DFT-PBE gives W2CoC2 [P4/mbm] an E_form of 0.54 eV atom⁻¹. vdW-DF2 predicts that TiNiCu [I4mm] (uniaxially strained by +2% along [110]) has a cell volume per atom of 13.9 Å³ per atom. DFT-PBEsol gives a nanosheet of PtSSe (remark: doubtful) a conduction band minimum below the vacuum level of 4.13 eV. DFT-PBE gives a nanosheet of lithium aluminum chloride an avg. NN distance r_NN of 2.354 angstrom, a thickness between the outermost atoms of 2.740 angstrom, an a of 3.519 angstrom, a lattice constant b of 6.256 angstrom and an average nearest-neighbor distance at the 6-coordinate Al site of 2.363 angstrom. PBE+D3 predicts that ordered In0.5Ga0.5S [P-6m2] has a CBM effective mass of 0.16 m_0. PET-MAD-S 1.6 (machine-learned potential) gives Y3Ti3Al2C2 [P4mm] (+3% equibiaxial strain in (100)) a cell volume per atom of 19.7 Å³ per atom. GW (G0W0 from PBE) gives zinc-blende CdTe [F-43m] a computed minimum direct band gap of 1.505 eV. When it is measured, the band gap is 1.5 eV (zinc blende). revTPSS predicts that AlSb [R-3m] (at 2 GPa) has a cell volume per atom of 21.4 Å³ per atom. In the lab, AlSb (F-43m) at ambient pressure shows a volume of 28.86 Å³/atom (diffraction). SevenNet-0 (machine-learned potential) predicts that Ta5TiC6 [C2/m] (-2.4% equibiaxial strain in (001)) has a strain energy of 18.04 meV/atom and a ⟨σ_∥⟩ (tension positive) of -11.19 GPa. DFT-PBEsol gives In5N3As2 [I-4m2] a C33 of 100.0 GPa, a C44 of 33.90 GPa, a Poisson's ratio (Voigt–Reuss–Hill average) of 0.358, an empirically estimated Vickers hardness of 4.069 GPa, a longitudinal wave speed c_L in a polycrystal of 4.416 km/s and a polycrystalline shear wave velocity of 2.076 km/s. DFT-r2SCAN predicts that MnP-type platinum silicide has a first-shell Pt bond distance (max.) of 2.933 angstrom. PET-MAD-S 1.6+D3(BJ) (machine-learned potential) gives a sheet of Sn2SO (+2% biaxial strain in its plane) a strain energy of 3.797 meV/atom and an average in-plane stress σ_2D (+ tensile, − compressive) of 0.692 N/m. DFT-PBE gives ordered InAl0.5Ga0.5S3 [R3] a hole eff. mass (directional harmonic avg.) of 0.675 m_0. DFT-PBEsol predicts that HfNiGe2Si2 [C2] has a D(E) averaged from about 0.2 eV below to about 0.2 eV above E_F of 0.496 states/eV per atom. PET-OMat-S (machine-learned potential) predicts that GePbCSn [P3m1] has a cell volume per atom of 23.4 Å³ per atom. DFT-PBEsol gives BaPbZr2O6 [P4/mmm] an a of 4.168 angstrom, a unit-cell parameter c of 8.330 angstrom, a mass density of 7.149 g/cm3, an avg. NN distance r_NN of 2.251 angstrom, a shortest Pb nearest-neighbour distance of 2.938 angstrom and a first-shell Pb bond distance (max.) of 2.947 angstrom. PET-OMAD-S (machine-learned potential) predicts that a nanosheet of nickel thiophosphate (biaxial in-plane strain ε = +1.5%) has a softest optical mode frequency at q = 0 (negative if unstable) of 65.66 1/cm. r2SCAN+rVV10 gives Pb3SeO6 [Cmcm] (at p = 6 GPa) a first-shell Se bond distance (max.) of 1.637 angstrom and a relative change in volume ΔV/V_0 of -12.16 %. SevenNet-0 (machine-learned potential) gives Fe5Pt3 [Cmmm] (remark: doubtful: it relaxed to a cell whose proportions differ from the given one's by over 8%) an E_form of -0.16 eV atom⁻¹. DFT-PBEsol predicts that V6FePd [Pm-3] has a mass density of 7.628 g/cm3, an avg. NN distance r_NN of 2.353 angstrom, an a of 4.670 angstrom and an average nearest-neighbor distance at the 12-coordinate Pd site of 2.626 angstrom. DFT-PBE predicts that NiZnAl2 [P21/m] has a shortest Ni nearest-neighbour distance of 2.417 angstrom and a first-shell Ni bond distance (max.) of 2.924 angstrom. PET-OMat-S (machine-learned potential) predicts that GaVCGe [P3m1] (at 1.5 GPa) has a cell volume per atom of 15.2 Å³ per atom. PET-OMat-S (machine-learned potential) gives Hf2SiN3 [C2/m] a cell volume per atom of 10.6 Å³ per atom. DFT-r2SCAN gives ordered CuAl0.5Ga0.5O2 [Imm2] an a of 2.906 angstrom, a lattice constant b of 22.77 angstrom, a unit-cell parameter c of 5.049 angstrom, a mass density of 5.720 g/cm3, an avg. NN distance r_NN of 1.880 angstrom and a shortest Cu nearest-neighbour distance of 1.857 angstrom.